Computed values

Mo3Se3I [R-3, no. 148], neutral I-on-Mo antisite, cell size N_atoms = 28; r²SCAN; mean radial displacement of the defect's first coordination shell (positive outward): 0.232 Å; maximum host-atom displacement Δr_max: 0.881 Å
FePdNi2Pt [P1, no. 1]; EAM (force field); average volume per atom: 12.4 Å³ per atom
La2FeAlO6 [R-3, no. 148]; HSE06 (remark: not the ground state); calculated largest gap near EF: 3.621 eV; calculated highest occupied to lowest unoccupied eigenvalue gap: 3.621 eV; maximum site-projected spin moment: 4.197 Bohr magnetons
SnGe11 [C2, no. 5], In-for-Ge substitution (site 4 of 6), 1 in every 22 substituted; r2SCAN+SOC (remark: doubtful: it includes the strain energy of another functional's geometry); ΔE_sub: 0.54 eV
Hf3Ge2 [P4/mbm], Au substituting for Ge, 1 in 12; TM (remark: doubtful: it includes the strain energy of another functional's geometry); ΔE_sub: 1.44 eV
Ga3AlBAs5 [Cm, no. 8]; r2SCAN+D3(BJ); average volume per atom: 20.5 Å³ per atom
ordered MnBr0.25Cl0.25I2.5 [Imm2, no. 44]; PBEsol+DMFT; largest screened d-shell local moment in the paramagnetic phase: 4.426 Bohr magnetons; largest instantaneous d-shell magnetic moment: 4.500 Bohr magnetons
ordered YCuGe0.5Sn0.5 [P3m1, no. 156], neutral Sn-site vacancy, 24-atom cell, chemical potentials of the pure elements; SevenNet-l3i5 (machine-learned potential); E_f: 2.41 eV
Ti4NbCN4 [R3m], neutral Ti vacancy (site 3 of 4), 40-atom cell, from the pure elements; PET-OMat-S (machine-learned potential); E_f: 2.97 eV
MgPdCuO4 [Imma]; r²SCAN; lattice constant a: 5.752 Å; cell parameter along the b axis: 5.963 Å; unit-cell parameter c: 9.011 Å
MgRu2Al3 [P4/mmm], (110) surface, 8.7 Å film; HSE06; DOS near EF (about ±0.2 eV): 0.335 states/eV per atom
ordered InP0.5As0.5 [P4/mmm, no. 123], (110) slab, 13.9 Å thin film; HSE06; calculated energy band gap: 0.00 eV
yttrium triiodide, Hf-for-Y substitution in a sheet, 1 in every 8 substituted; LDA; calculated largest gap near EF: 2.632 eV; calculated highest occupied to lowest unoccupied eigenvalue gap: 0.017 eV
CuSn2 [Pnma, no. 62], (100) slab, 5.3 Å thin film; SG4 (remark: doubtful: it includes the strain energy of another functional's geometry); γ_surf: 0.64 J m-2
CaZn4Ge3 [P4/mmm, no. 123], Ga-for-Ge substitution (5-fold site), 1 in every 12 substituted; r2SCAN+SOC; ΔE_sub: -0.30 eV
TaRuCu3Pt [R3m, no. 160]; HSE03; DOS near EF (about ±0.4 eV): 0.674 states/eV per atom
ZrCrB [P4/nmm, no. 129]; GGA-PBEsol (remark: without LO-TO splitting); highest-frequency Γ mode without LO–TO splitting: 546 cm-1
VIr5 [Cmmm]; vdW-DF2 (remark: doubtful: it includes the strain energy of another functional's geometry); ΔHf: -0.18 eV per atom
monoclinic Cu2SiS3 [Cc, no. 9], In-for-Si substitution, 1 in every 6 substituted; optB88-vdW (remark: doubtful: it includes the strain energy of another functional's geometry); ΔE_sub: 0.40 eV
V5O12 [P1, no. 1], neutral O-site vacancy (site 8 of 12), cell size N_atoms = 34; WC; total spin magnetic moment of the cell: 4 Bohr magnetons; maximum site-projected spin moment: 0.871 Bohr magnetons
ordered CdSn0.5Si0.5P2 [I-4, no. 82]; LDA; electron band mass: 0.09 m0
Ba4PBiO [I4mm], neutral Bi-on-P antisite, 35-atom cell; vdW-DF; calculated largest gap near EF: 0.921 eV; calculated highest occupied to lowest unoccupied eigenvalue gap: 0.921 eV
Bi2Pd [Fm-3m, no. 225], Sb-for-Bi substitution, 1 in every 16 substituted; HSE06; ΔE_sub: 0.00 eV
RhCu4Al5, film, in (110) orientation,, parent-cubic {310} orientation, thickness of about 9 Å, with replacement of the outermost copper by cobalt; AM05 (remark: doubtful); maximum site-projected spin moment: 0.001 Bohr magnetons
strontium monogermanide, film, in (001) orientation,, thickness ≈ 10 Å; LDA; calculated energy band gap: 0.00 eV
MgY2Pd3Al4 [P-4m2, no. 115], Cu-for-Pd substitution (8-fold site), 1 in every 12 substituted; r²SCAN; lattice constant a: 4.120 Å; unit-cell parameter c: 11.23 Å; average bond length at the dopant site (8 nearest neighbors): 2.804 Å; change in average atomic volume: 0.019 %
Zr3Ti2Pt3 [P6_3/mcm, no. 193], neutral Ti self-interstitial, cell size N_atoms = 32; HISS; DOS near EF (about ±0.4 eV): 0.630 states/eV per atom
MnNi3 [R-3m, no. 166], (0001) slab, 4.0 Å thin film; GGA-PBEsol; γ_surf: 2.33 J m-2
La2Pd6Zn [P-3m1], neutral Pd vacancy, 27-atom cell; r²SCAN; mean radial displacement of the defect's first coordination shell (positive outward): -0.032 Å; maximum host-atom displacement Δr_max: 0.103 Å
potassium calcium bromide [R-3, no. 148], (0001) slab, 14.3 Å thin film; r²SCAN; electron affinity χ: 2.77 eV
SnSSe [C2/c, no. 15], 2D form, 2-layer-thick film; r2SCAN+D3(BJ); calculated energy band gap: 1.37 eV [experiment: SnSSe (alloy, P-3m1): band gap = 1.59 eV (nanostructure, diffuse reflectance)]
ZrIn2, film, in (001) orientation,, about 14 Å thick, with aluminum in place of the outermost indium; HSE06; DOS near EF (about ±0.2 eV): 0.296 states/eV per atom